hexagonal ReB2 [P63/mmc], uniaxial strain ε = +1% along [0001] by r²SCAN -> ρph(300 K) in the ab plane 13.18 micro-ohm cm, phonon resistivity ρph parallel to c at room temperature 3.120 micro-ohm cm, electron-phonon mass enhancement parameter λ 0.238, electron mean free path (EMFP) at room temperature 16.80 nm
Ti2CGe MAX phase, (0001) in-plane biaxial strain of +1% by PBEsol -> ρph(300 K) in the ab plane 15.65 micro-ohm cm, phonon resistivity ρph parallel to c at room temperature 21.17 micro-ohm cm, electron-phonon mass enhancement parameter λ 0.333, electron mean free path (EMFP) at room temperature 8.242 nm [expt.: unstrained Ti2CGe (211 MAX phase, P63/mmc): resistivity 30 μΩ cm (300 K)]
YNi2B2C [I4/mmm], (001) in-plane biaxial strain of -3% by PBEsol -> ρph(300 K) in the ab plane 32.10 micro-ohm cm, phonon resistivity ρph parallel to c at room temperature 30.22 micro-ohm cm, electron mean free path (EMFP) at room temperature 3.946 nm [expt.: unstrained YNi2B2C (I4/mmm): resistivity 50 μΩ cm (polycrystal, 300 K, four-probe)]
hcp Li [P63/mmc], uniaxial strain ε = +1.5% along [0001] by PBEsol -> ρph(300 K) in the ab plane 9.645 micro-ohm cm, phonon resistivity ρph parallel to c at room temperature 10.13 micro-ohm cm, electron-phonon mass enhancement parameter λ 0.357, electron mean free path (EMFP) at room temperature 10.61 nm [expt.: unstrained Li (bcc, Im-3m): resistivity 9.35 μΩ cm (295 K), resistivity 8.55 μΩ cm (273 K); unstrained Li (phase not stated): electron–phonon coupling constant 0.4 (recommended thermodynamic lambda)]
TiTaC2 [P4/mmm], using the ZrTaC2 cell parameters by r²SCAN -> ρph(300 K) in the ab plane 35.96 micro-ohm cm, phonon resistivity ρph parallel to c at room temperature 30.96 micro-ohm cm, electron-phonon mass enhancement parameter λ 0.850, electron mean free path (EMFP) at room temperature 3.092 nm
HfZr2C3 [P-3m1] by PBEsol -> ρph(300 K) in the ab plane 15.91 micro-ohm cm, phonon resistivity ρph parallel to c at room temperature 15.46 micro-ohm cm, electron-phonon mass enhancement parameter λ 0.175, electron mean free path (EMFP) at room temperature 22.28 nm
TiAl3 [I4/mmm], using the VAl3 cell parameters by r²SCAN -> ρph(300 K) in the ab plane 8.040 micro-ohm cm, phonon resistivity ρph parallel to c at room temperature 8.311 micro-ohm cm, electron-phonon mass enhancement parameter λ 0.157, electron mean free path (EMFP) at room temperature 18.01 nm [expt.: TiAl3 (I4/mmm): resistivity 20 μΩ cm (film, approximate value)]
hexagonal NbB2, external pressure of 2 GPa by r²SCAN -> ρph(300 K) in the ab plane 9.480 micro-ohm cm, phonon resistivity ρph parallel to c at room temperature 9.371 micro-ohm cm, electron-phonon mass enhancement parameter λ 0.782, electron mean free path (EMFP) at room temperature 6.973 nm [expt.: NbB2 (C32, hexagonal, P6/mmm) at ambient pressure: resistivity 12 μΩ cm; NbB2 (P6/mmm) at ambient pressure: resistivity 32 μΩ cm (300 K), electron–phonon coupling constant 0.36 (polycrystal, by McMillan's formula, McMillan formula from calorimetric Tc and Debye temperature)]
Ti2AlC MAX phase [P63/mmc], external pressure of 15 GPa by PBEsol -> ρph(300 K) in the ab plane 7.006 micro-ohm cm, phonon resistivity ρph parallel to c at room temperature 25.36 micro-ohm cm, electron-phonon mass enhancement parameter λ 0.146, electron mean free path (EMFP) at room temperature 17.61 nm [expt.: Ti2AlC (P63/mmc) at ambient pressure: resistivity 22.7 μΩ cm (ceramic), resistivity 36 μΩ cm (295 K)]
hcp Y [P63/mmc] by PBEsol (remark: doubtful) -> ρph(300 K) in the ab plane 69.81 micro-ohm cm [expt.: resistivity 72.5 μΩ cm (single crystal, in the basal plane, 298 K)]
L12 PtCu3, ε = +2.4% along [001], all other strain components zero by PBEsol (remark: doubtful) -> ρph(300 K) in the ab plane 3.702 micro-ohm cm, phonon resistivity ρph parallel to c at room temperature 3.864 micro-ohm cm, electron-phonon mass enhancement parameter λ 0.158, electron mean free path (EMFP) at room temperature 26.85 nm [expt.: unstrained PtCu3 (ordered L1_2, Pm-3m): resistivity 2.7 μΩ cm (298 K, phonon part only, residual resistivity subtracted)]
Al, (001) in-plane biaxial strain of +0.75% by r²SCAN (remark: doubtful: the k-mesh, or the interpolation on it, may be too coarse) -> ρph(300 K) in the ab plane 2.228 micro-ohm cm, phonon resistivity ρph parallel to c at room temperature 2.238 micro-ohm cm, electron-phonon mass enhancement parameter λ 0.391, electron mean free path (EMFP) at room temperature 25.89 nm [expt.: unstrained Al (Fm-3m): resistivity 2.8 μΩ cm (bulk value); unstrained Al (fcc, Fm-3m): resistivity 2.7 μΩ cm (bulk), electron–phonon coupling constant 0.381 (tunnelling spectroscopy)]
Y2C [R-3m], (0001) in-plane biaxial strain of -3% by PBEsol -> ρph(300 K) in the ab plane 30.39 micro-ohm cm, phonon resistivity ρph parallel to c at room temperature 74.55 micro-ohm cm, electron-phonon mass enhancement parameter λ 0.303, electron mean free path (EMFP) at room temperature 5.227 nm [expt.: unstrained Y2C (R-3m): resistivity 217 μΩ cm (polycrystal, 300 K), resistivity 446 μΩ cm (293 K)]
CaPd2P2 [I4/mmm] by PBEsol -> ρph(300 K) in the ab plane 27.38 micro-ohm cm, phonon resistivity ρph parallel to c at room temperature 10.63 micro-ohm cm, electron-phonon mass enhancement parameter λ 0.420, electron mean free path (EMFP) at room temperature 7.871 nm [expt.: electron–phonon coupling constant 0.46 (single crystal, by McMillan's formula)]
MoVN2 [P-6m2], using the NbVN2 cell parameters by PBEsol -> ρph(300 K) in the ab plane 10.64 micro-ohm cm, phonon resistivity ρph parallel to c at room temperature 182.6 micro-ohm cm, electron-phonon mass enhancement parameter λ 0.280, electron mean free path (EMFP) at room temperature 8.264 nm
hcp Mg, external pressure of 4 GPa by PBEsol -> ρph(300 K) in the ab plane 3.321 micro-ohm cm, phonon resistivity ρph parallel to c at room temperature 2.961 micro-ohm cm, electron-phonon mass enhancement parameter λ 0.194, electron mean free path (EMFP) at room temperature 31.47 nm [expt.: Mg (P63/mmc) at ambient pressure: electron–phonon coupling constant 0.35 (recommended thermodynamic lambda); Mg (hcp, P63/mmc) at ambient pressure: resistivity 3.78 μΩ cm (single crystal, along c); Mg (hexagonal, P63/mmc) at ambient pressure: resistivity 4.5 μΩ cm (single crystal, in the basal plane, 298 K)]
fluorite-type AuAl2, +2% equibiaxial strain in (001), other strain components zero by PBEsol -> ρph(300 K) in the ab plane 6.245 micro-ohm cm, phonon resistivity ρph parallel to c at room temperature 6.439 micro-ohm cm, electron-phonon mass enhancement parameter λ 0.352, electron mean free path (EMFP) at room temperature 17.45 nm [expt.: unstrained AuAl2 (Fm-3m): resistivity 8 μΩ cm (295 K, quoted from Jan et al.); unstrained AuAl2 (face-centred cubic, Fm-3m): resistivity 7.9 μΩ cm]
Pt2Si [I4/mmm] by PBEsol -> ρph(300 K) in the ab plane 4.697 micro-ohm cm, phonon resistivity ρph parallel to c at room temperature 3.501 micro-ohm cm, electron-phonon mass enhancement parameter λ 0.263, electron mean free path (EMFP) at room temperature 35.92 nm [expt.: Pt2Si (I4/mmm): resistivity 35.2 μΩ cm (film, 295 K, four-point probe)]
RuO2 [P42/mnm], ε = +1% along [001], all other strain components zero by PBEsol -> ρph(300 K) in the ab plane 36.92 micro-ohm cm, phonon resistivity ρph parallel to c at room temperature 38.93 micro-ohm cm, electron-phonon mass enhancement parameter λ 0.785, electron mean free path (EMFP) at room temperature 4.485 nm [expt.: unstrained RuO2 (P42/mnm): resistivity 50 μΩ cm (approximate value), resistivity 36 μΩ cm (along c, 295 K, AC four-probe)]
Ti2Ga [P63/mmc], (0001) in-plane biaxial strain of -3% by PBEsol -> ρph(300 K) in the ab plane 62.42 micro-ohm cm, phonon resistivity ρph parallel to c at room temperature 34.99 micro-ohm cm, electron-phonon mass enhancement parameter λ 0.498, electron mean free path (EMFP) at room temperature 2.585 nm
sudburyite (PdSb), (0001) in-plane biaxial strain of +2% by PBEsol -> ρph(300 K) in the ab plane 15.19 micro-ohm cm, phonon resistivity ρph parallel to c at room temperature 18.86 micro-ohm cm, electron-phonon mass enhancement parameter λ 0.609, electron mean free path (EMFP) at room temperature 6.829 nm
AlB2-type HfB2 [P6/mmm] by r²SCAN -> ρph(300 K) in the ab plane 4.709 micro-ohm cm, phonon resistivity ρph parallel to c at room temperature 5.703 micro-ohm cm, electron-phonon mass enhancement parameter λ 0.135, electron mean free path (EMFP) at room temperature 45.88 nm [expt.: resistivity 10 μΩ cm, resistivity 10.6 μΩ cm (298 K, probably sintered sample)]
NbMo [P4/mmm], 3/3 superlattice by PBEsol -> ρph(300 K) in the ab plane 5.572 micro-ohm cm, phonon resistivity ρph parallel to c at room temperature 7.126 micro-ohm cm, electron-phonon mass enhancement parameter λ 0.330, electron mean free path (EMFP) at room temperature 13.02 nm
Ti [Fm-3m], +0.8% biaxial strain in the (111) plane by r²SCAN -> ρph(300 K) in the ab plane 41.48 micro-ohm cm, phonon resistivity ρph parallel to c at room temperature 41.61 micro-ohm cm, electron-phonon mass enhancement parameter λ 1.163, electron mean free path (EMFP) at room temperature 1.662 nm [expt.: unstrained Ti (P63/mmc): electron–phonon coupling constant 0.38 (by McMillan's formula, from Tc and Debye temperature, mu* = 0.13); unstrained Ti (hexagonal, P63/mmc): resistivity 48 μΩ cm (single crystal, along c, 298 K); unstrained Ti (α, hexagonal close-packed, P63/mmc): resistivity 45.35 μΩ cm (single crystal, in the basal plane, 298 K)]